First-principles data

- Al4GeO8 [C2/m]: DFT-PBEsol mean atomic volume 10.0 A^3/atom
- orthorhombic TaCrSe4 [Pmn21]: rev-vdW-DF2 mean atomic volume 21.8 A^3/atom
- ZrTiV2Co4Si4 [Pm]: DFT-PBE mean atomic volume 13.0 A^3/atom
- cubic Ni2CdO4 [Fd-3m]: MACE-MPA-0 (machine-learned potential) mean atomic volume 11.3 A^3/atom
- tetragonal lead(II) tungstate: DFT-PBE mean atomic volume 15.7 A^3/atom; vs experimental value: volume = 15.04 Å³/atom (290 K, diffraction)
- monoclinic Pt5Ni3GeSi7 [Pm]: DFT-PBE mean atomic volume 14.4 A^3/atom
- rutile-type manganese difluoride: CHGNet 0.3.0 (machine-learned potential) (remark: not the ground state) mean atomic volume 13.7 A^3/atom; vs experimental value: volume = 13.10 Å³/atom (diffraction)
- CsNiCl3 [P63/mmc]: DFT-r2SCAN mean atomic volume 26.9 A^3/atom; vs experimental value: volume = 25.93 Å³/atom (100 K, diffraction)
- B1 rubidium chloride: DFT-PBEsol mean atomic volume 35.0 A^3/atom; vs experimental value: volume = 35.63 Å³/atom (diffraction)
- monoclinic AlScLa2O6 [Cm]: SevenNet-l3i5 (machine-learned potential) mean atomic volume 15.5 A^3/atom
- cubic ordered Zn0.25Cd0.75Te [P-43m]: PET-OMat-S (machine-learned potential) mean atomic volume 34.6 A^3/atom
- monoclinic ZnAgCa [C2/m]: PET-OMat-S (machine-learned potential) mean atomic volume 22.6 A^3/atom
- YTi2Si2 [P-3m1]: DFT-PBEsol mean atomic volume 20.2 A^3/atom
- tetragonal Pd3Co5N2 [I4/mmm]: PET-OMat-S (machine-learned potential) mean atomic volume 11.5 A^3/atom
- Rh3Co2Al5 [C2/m]: DFT-PBE mean atomic volume 12.8 A^3/atom
- GaBAsSb [R3m]: DFT-PBEsol mean atomic volume 20.4 A^3/atom
- monoclinic SnGeSeTe [Cm]: DFT (LDA) mean atomic volume 26.3 A^3/atom
- monoclinic Pt3TiSi3Ge [Pm]: DFT-PBEsol mean atomic volume 15.4 A^3/atom
- rhombohedral LuYO3 [R3c]: DFT (LDA) (remark: doubtful) mean atomic volume 13.3 A^3/atom
- trigonal Al3IrCo2 [P-3m1]: DFT-PBEsol mean atomic volume 12.1 A^3/atom
- orthorhombic Ga2In2P3As [Amm2]: DFT-PBE mean atomic volume 24.4 A^3/atom
- rhombohedral magnesium germanium nitride (MgGeN2) [R3m]: PET-OMat-S (machine-learned potential) mean atomic volume 12.3 A^3/atom
- MgZnO2 [P3m1]: DFT-PBEsol mean atomic volume 11.9 A^3/atom
- monoclinic Al2TaScSi2 [C2]: PET-OMAD-S (machine-learned potential) mean atomic volume 16.0 A^3/atom